Computed values

Compound & Space group & Case & Method & Remark & Computed band gap [eV] & experiment \\
\hline
monoclinic Pt$_{5}$Ge$_{2}$ & C2/c & - & HSE06 & - & 0.00 & - \\
monoclinic Hf$_{2}$RuSi$_{2}$ & C2/m & (010) surface plane, 6.0 Å thick film & r2SCAN & - & 0.00 & - \\
monoclinic Sr$_{2}$GeO$_{4}$ (strontium orthogermanate) & P2$_{1}$/c & - & LDA & - & 3.61 & - \\
tetragonal CoPdNi$_{2}$ & P4/mmm & - & HSE06 & - & 0.00 & - \\
SiTe2 & P41212 & - & AM05 & - & 0.73 & - \\
Cu4Zn2TiGeS8 & Pm & - & r2SCAN & - & 1.05 & - \\
MgBeSe2 & P3m1 & (11-20) surface, 9.7 Å film & PBE0@PBE & - & 4.62 & - \\
rhombohedral YAgAl$_{4}$Ge$_{2}$ & R$\bar{3}$m & (11$\bar{2}$0) surface plane, 10.5 Å thick film & HSE06 & - & 0.00 & - \\
rhombohedral Sc$_{6}$MnZnN$_{2}$ & R32 & - & MVS & - & 0.00 & - \\
monoclinic SnTaNbO$_{6}$ & Cm & (010) surface plane, 5.8 Å thick film & HSEsol & - & 3.91 & - \\
orthorhombic IrPdGe$_{2}$ & Pmn2$_{1}$ & (100) surface plane, 10.9 Å thick film & HSE06 & - & 0.00 & - \\
triclinic Cd$_{4}$FeOTeSe$_{3}$ & P1 & - & PBEsol & - & 0.00 & - \\
monoclinic ZrTiSb$_{2}$ & P2$_{1}$ & - & PBEsol & - & 0.00 & - \\
rhombohedral GeP (germanium phosphide) & R3m & - & rVV10 & - & 0.00 & GeP (C2/m): band gap = 0.9 eV \\
ScZr$_{2}$Fe & - & slab cut parallel to the (001) plane, thickness: approx. 8 Å, indexing: ordered cell, substitution: Ru for outermost Fe & SOGGA & - & 0.00 & - \\
tetragonal Cr$_{2}$Fe$_{5}$ & I4/mmm & (101) surface plane, 8.4 Å thick film & PBEsol & doubtful & 0.00 & - \\